compound  symmetry  case  theory  remark  result  lab value
Cu2O  I41/amd  at 300 K  DFT (r2SCAN)  -  ω at 50% κph accumulation 96 cm-1; ω at 90% κph accumulation 284 cm-1  -
monoclinic RbBiO2  C2/c  at 300 kelvin  DFT (r2SCAN)  -  ω at 50% κph accumulation 29 cm-1; ω at 90% κph accumulation 280 cm-1  -
trigonal Mg5TeSe4  P3m1  at 300 kelvin  r2SCAN+rVV10  -  median mean free path of heat-carrying phonons 58 nm; thermal-conductivity-weighted median phonon group velocity 1.9 km s⁻¹; median phonon scattering time for heat-carrying modes 28 ps  -
Sc3ZrN4  Cmmm  -  DFT (r2SCAN)  -  highest lattice vibrational frequency 631 cm-1; average phonon frequency ⟨ω⟩ 376 cm-1; Debye temperature from the mean phonon frequency 722 K; max. phononic bandgap width 0 cm-1; zero-point vibrational energy 70.0 meV/atom; constant-volume specific heat (Cv, 298 K) 0.534 kJ/(kg K)  -
2H-tungsten telluride  -  hole carriers  PBEsol on HSE06 bands with spin–orbit coupling  -  drift mobility μa along a at T = 300 K 920 cm²/(V s); carrier drift mobility in the c direction at 300 K 180 cm²/(V s)  -
orthorhombic Rb2PtTe2  Immm  -  r2SCAN with spin–orbit coupling  The undoped crystal's own electrons and holes change the coefficient by 10 μV/K or more up to 10¹⁹ per cm³ at 900 K, and the second set's often at heavier doping and lower temperature too. Those values hang on the gap, and on giving electrons and holes the same relaxation time. r2SCAN usually makes a gap too narrow. HSE06 gives these bands a gap of 1.57 eV  S (undoped, τ ∝ 1/DOS, 600 K) -913 μV K⁻¹; S (undoped, τ ∝ 1/DOS, 900 K) -632 μV K⁻¹  -
monoclinic AgMgZnF6  C2/c  -  DFT (r2SCAN)  -  highest lattice vibrational frequency 532 cm-1; maximum longitudinal phonon frequency at the Gamma point 532 cm-1; average phonon frequency ⟨ω⟩ 265 cm-1; Debye temperature from the mean phonon frequency 509 K; max. phononic bandgap width 0 cm-1; zero-point vibrational energy 49.4 meV/atom  -
monoclinic Sr2WO5  C2/c  hole carriers  HSE06 with spin–orbit coupling  -  thermopower S with 1e+18 carriers/cm³ at 600 K 697 μV K⁻¹; thermopower S with 1e+19 carriers/cm³ at 600 K 499 μV K⁻¹; thermopower S with 1e+20 carriers/cm³ at 600 K 303 μV K⁻¹; thermopower S with 1e+21 carriers/cm³ at 600 K 126 μV K⁻¹  -
BaSn2O3  C2  -  DFT (r2SCAN)  -  elastic constant C11 65.0 GPa; elastic constant C12 25.0 GPa; elastic constant C13 36.5 GPa; elastic constant C22 58.1 GPa; elastic constant C23 20.0 GPa; elastic constant C33 86.8 GPa  -
YCu7O12  Im-3  -  DFT (r2SCAN)  -  one-dimensional rms displacement of Y atoms at 0 K 0.038 Å; one-dimensional rms displacement of Cu atoms at 0 K 0.035 Å; one-dimensional rms displacement of O atoms at 0 K 0.053 Å  -
hexagonal Sn6SiO8  P6_3mc  -  DFT (r2SCAN)  has imaginary modes; without LO-TO splitting  highest Γ-point phonon frequency 871 cm-1  -
trigonal K2Al2Sb2O7  P-3m1  -  DFT (r2SCAN)  -  cell volume per atom 17 Å3/atom  volume = 17.00 Å³/atom (293 K, diffraction)